SevenNet-0 (machine-learned potential) run on rhombohedral In2Ga2PSb3 (space group R-3m, No. 166) finished: volume = 24.6 Å³/atom
r2SCAN+rVV10 run on SiO2 (space group C2/m) finished: volume = 18.8 Å³/atom [expt.: volume 19.54 Å³/atom (240 K, diffraction)]